Calculated properties

Compound  Symmetry  Case  Theory  Remark  Result  expt.
Hg1 Na2 O4 Si1  No. 20  -  WC  doubtful: it includes the strain energy of another functional's geometry  formation energy -1.82 eV/atom  -
beta-tin germanium  -  -  DFT-PBEsol  without LO-TO splitting  highest phonon wavenumber at q = 0 (without LO–TO splitting) 178 cm⁻¹  Ge (diamond type, Fd-3m): highest zone-centre phonon 301 cm⁻¹ (Raman scattering)
SrMg  Pm-3m  -  SevenNet-l3i5 (machine-learned potential)  without LO-TO splitting  highest phonon wavenumber at q = 0 (without LO–TO splitting) 146 cm⁻¹  -
Hf2 Ni1 Ru1  No. 123  biaxially strained by +2% in the (001) plane, cell otherwise fixed  DFT-PBEsol  -  density of electronic states g(E) within roughly 0.2 eV on either side of the Fermi level 0.718 states/eV per atom; mean in-plane stress (negative in compression) 8.117 GPa  -
fluorite-type platinum dialuminide  No. 225  -  MS2  -  density of electronic states g(E) within roughly 0.2 eV on either side of the Fermi level 0.387 states/eV per atom; average electron speed at the Fermi level 10.07 10⁵ m/s  -
Ag6 In1 Si1  No. 123  biaxially strained by +1% in the (001) plane  DFT-PBE  -  density of electronic states g(E) within roughly 0.2 eV on either side of the Fermi level 0.305 states/eV per atom; strain energy per atom 0.442 meV/atom; mean in-plane stress (negative in compression) 0.434 GPa  -
Al1 Gd2 Mg2  No. 43  -  PBE+U  -  volume per atom 26.4 Å3/atom  -
InS (indium(II) sulfide)  -  two-dimensional crystal  DFT-PBE  without LO-TO splitting  highest phonon wavenumber at q = 0 (without LO–TO splitting) 280 cm⁻¹  -
Ge2 Sb1 Sc1 Te5  No. 156  -  GW (G₀W₀@PBEsol)  -  calculated E_g^dir 0.579 eV  -
F12 Li3 Na1 V2  No. 1  -  DFT-r2SCAN  -  net spin moment 0.11 μB/atom  -
Na1 Sb1  No. 14  under uniaxial strain of +1.5% in the [100] direction  PET-OMat-S (machine-learned potential)  -  volume per atom 30.8 Å3/atom  unstrained Na1 Sb1 (P21/c): volume 29.80 Å³/atom (diffraction)
Na1 O4 V1 Zn1  No. 63  -  DFT-PBEsol  -  formation energy -2.02 eV/atom  -
MoGe  P213  +2% biaxial strain in the (001) plane, other dimensions held  DFT-PBE  -  nearest-neighbor distance averaged over all atoms 2.530 Å; minimum first-shell coordination distance d_min of Ge 2.530 Å; longest Ge–neighbour distance in the first coordination sphere 3.149 Å  -
Cu1 Fe1  No. 187  biaxially strained by -2% in the (10-10) plane  DFT-r2SCAN  -  density of electronic states g(E) within roughly 0.2 eV on either side of the Fermi level 0.573 states/eV per atom; average electron speed at the Fermi level 4.491 10⁵ m/s; spin polarization near the Fermi level -50.15 %; highest spin moment of any atom 2.810 Bohr magnetons; strain energy per atom 8.066 meV/atom; mean in-plane stress (negative in compression) -5.062 GPa  unstrained Fe0.5Cu0.5 (alloy, Fm-3m): ordered moment 2.35 μB (for Fe, low-temperature saturation magnetization)
Fe2 Ni9 Pt1  No. 123  biaxially strained by +1% in the (001) plane  MACE-MPA-0 (machine-learned potential)  -  volume per atom 11.6 Å3/atom  -
Bi1 Cs3 I9 Sb1  No. 156  -  HSE06@PBE  -  calculated E_g^dir 2.339 eV  -